Computed values

MnPt2PdCo2 (space group P4mm, tetragonal) was studied in r2SCAN+rVV10 (remark: doubtful), where its volume equals 13.6 Å³/atom.
Y2Sc2O (space group P4/mmm, tetragonal) was studied in PBEsol, where its bulk modulus B0 equals 76 GPa.
Eu (space group P63/mmc) was studied in SevenNet-l3i5 (machine-learned potential), where its volume equals 43.4 Å³/atom. As measured, Eu (Im-3m) has a volume of 47.13 Å³/atom (5 K, diffraction).
CrNi6Sn (space group P4/mmm, tetragonal) (-1% uniaxial deformation along [001]) was studied in LDA, where its D(E) averaged from about 0.2 eV below to about 0.2 eV above EF equals 0.948 states/eV per atom, its spin polarization ratio near the Fermi energy equals 62.01 % and its highest spin magnetic moment among all atomic sites equals 1.442 μB.
Mo2WRu4Co (space group C2/m, monoclinic) (at p = 2.5 GPa) was studied in PET-MAD-S 1.6 (machine-learned potential), where its volume equals 13.9 Å³/atom.
SnAsO4F (space group C2/m, monoclinic) was studied in SevenNet-0 (machine-learned potential), where its ΔHf equals -1.54 eV per atom.
Within HSE06, TiRuNi3Al3 (space group Amm2, orthorhombic) (-0.8% uniaxial deformation along [100]) is found to have a D(E) averaged from about 0.2 eV below to about 0.2 eV above EF of 0.374 states/eV per atom.
Within r2SCAN, RuO2 (ruthenium dioxide) (space group C2/m, monoclinic) is found to have a D(E) averaged from about 0.2 eV below to about 0.2 eV above EF of 0.507 states/eV per atom, a G_VRH of 64.00 GPa, a Hill-averaged Young's modulus of 172.8 GPa, a polycrystalline Poisson's ratio ν (Hill average) of 0.350, a longitudinal sound velocity vl (polycrystalline) of 6.471 km s⁻¹ and a shear sound speed (polycrystalline) of 3.106 km s⁻¹.